Calculated properties

* 27R-SiC [R3m], +1% biaxial strain in the (0001) plane: GFN1-xTB (tight binding) hole mass (harmonic mean over directions) 0.886 m_e, energy relative to the unstrained cell 3.408 meV/atom, mean in-plane stress, positive in tension 4.752 GPa [measured: unstrained SiC (α, P63mc): hole mass 1 m_e (weighted average)]
* ordered GaSe0.625S0.375 [Cm]: r²SCAN+D3(BJ) density 4.645 g/cm³, mean distance to the nearest neighbour 2.384 Å, lattice constant a 32.47 Å, lattice constant b 3.689 Å, lattice constant c 6.380 Å, β of the conventional cell 101.1 °
* ordered Ta0.5Nb0.5O2 [P21/c]: PBEsol lattice constant a 5.712 Å, lattice constant b 4.932 Å, lattice constant c 5.710 Å, density 8.014 g/cm³, mean distance to the nearest neighbour 2.010 Å, β of the conventional cell 119.5 °
* thortveitite (Sc2Si2O7) [C2/m]: PET-OMat-S+D3(BJ) (machine-learned potential) (remark: without LO-TO splitting) highest zone-center phonon frequency 1139 cm⁻¹
* ordered AgSn0.5Si0.5 [Pmn21]: PBEsol formation energy 0.16 eV per atom
* HfTi4N5 [I4/m]: PBE volume 10.1 Å³ per atom
* NiPt [R-3m], +2.4% [0001] uniaxial strain: r2SCAN net magnetic moment 0.56 μB per atom [measured: unstrained NiPt (disordered, Fm-3m): saturation moment per atom 0.25 μB (disordered, vibrating sample magnetometer)]
* Sn5S2SeTe2 [I4mm]: MACE-MPA-0 (machine-learned potential) (remark: without LO-TO splitting) highest zone-center phonon frequency 219 cm⁻¹
* ordered Ge0.25Si0.75 [P3m1], +2% equibiaxial strain in (10-10): LDA volume 20.9 Å³ per atom
* Ge6CoNiAs6 [P21]: PBE formation energy -0.10 eV per atom
* CdTiBi2 [R-3m]: PET-OMat-S (machine-learned potential) (remark: without LO-TO splitting) highest zone-center phonon frequency 217 cm⁻¹
* Pd3In5Al [P3m1]: MACE-MPA-0 (machine-learned potential) volume 21.8 Å³ per atom
* CdSiCTe [P3m1]: PBEsol density 5.332 g/cm³, mean distance to the nearest neighbour 2.113 Å, lattice constant a 3.858 Å, lattice constant c 6.767 Å, mean distance from the Te site to its 3 nearest neighbours 2.680 Å
* indium(III) sulfide [R-3m]: PBE+D3(BJ) volume 22.1 Å³ per atom [measured: In2S3 (R-3c): volume 21.83 Å³/atom (diffraction)]
* K2MnF4 [I4/mmm]: PBE largest spin moment on one atom 4.387 μB [measured: ordered moment 4.5 μB (tetragonal, for Mn, neutron diffraction)]
* TiCr3N2 [Imm2]: PBEsol (remark: doubtful: this method may have relaxed the cell to another structure than the given one) density of states within about 0.2 eV of the Fermi level 0.839 states/eV per atom
* 2H beta-gallium(II) selenide: PBE+D3(BJ) volume 24.5 Å³ per atom [measured: volume 24.13 Å³/atom (diffraction)]
* GeSb2Te4, sheet: SCAN calculated smallest direct gap 0.535 eV
* SnO2 [C2], +1% biaxial strain in the (001) plane: PBEsol (remark: doubtful) hole mass (harmonic mean over directions) 6.223 m_e
* Ga5Sc3N8 [P3m1]: PET-OMat-S (machine-learned potential) shear modulus (Hill average) 67.12 GPa, Young's modulus (Hill average) 175.1 GPa, elastic constant C11 257.8 GPa, elastic constant C12 100.2 GPa, elastic constant C13 94.28 GPa, elastic constant C33 250.6 GPa
* ordered Mg0.2Zn0.8S [R3m], (0001) in-plane biaxial strain of +3%, no out-of-plane cell relaxation: r2SCAN lowest optical phonon at the zone centre (negative if imaginary) 46.97 cm⁻¹, mean electronic relative permittivity 5.060, long-wavelength refractive index (mean over directions) 2.249
* Cu12AlZnBi2 [P-6m2], ε = -2.4% along [11-20], all other strain components zero: PBEsol density of states within about 0.4 eV of the Fermi level 0.312 states/eV per atom, energy relative to the unstrained cell 3.680 meV/atom, uniaxial stress, positive in tension -3.841 GPa
* ilmenite-type magnesium metastannate [R-3]: SevenNet-0 (machine-learned potential) volume 11.7 Å³ per atom
* germanium difluoride [P212121]: LDA (remark: doubtful: it includes the strain energy of another functional's geometry) energy relative to the Pnma structure -21.61 meV/atom
* Li2TaNbO6 [R-3], -1% equibiaxial strain in (10-10): HSE06@PBE calculated smallest direct gap 4.843 eV
* MoSeTe [P63mc]: rev-vdW-DF2 density 7.298 g/cm³, mean distance to the nearest neighbour 2.612 Å
* Zr2S3Se [P3m1]: PBE+D3(BJ) (remark: doubtful) lattice constant c 12.04 Å
* InGaAlN3 [Imm2], (001) in-plane biaxial strain of +3.6%, no out-of-plane cell relaxation: PBEsol mean distance to the nearest neighbour 2.013 Å, shortest distance from N to its first shell of neighbours 1.960 Å, longest distance from N to its first shell of neighbours 2.181 Å
* B3 zinc(II) oxide: GW (G0W0@PBE) calculated smallest direct gap 1.675 eV [measured: band gap 3.27 eV (zinc blende)]
* Tl2OsBr6 [Fm-3m], constrained to the K2OsBr6 lattice: PBEsol mean distance to the nearest neighbour 2.720 Å, mean distance from the Tl site to its 12 nearest neighbours 3.609 Å
* TaNb3As2P2 [Pmm2]: AM05 calculated band gap 0.00 eV
* YNbO4 [Cmmm], at 2.5 GPa: LDA hole mass (harmonic mean over directions) 2.250 m_e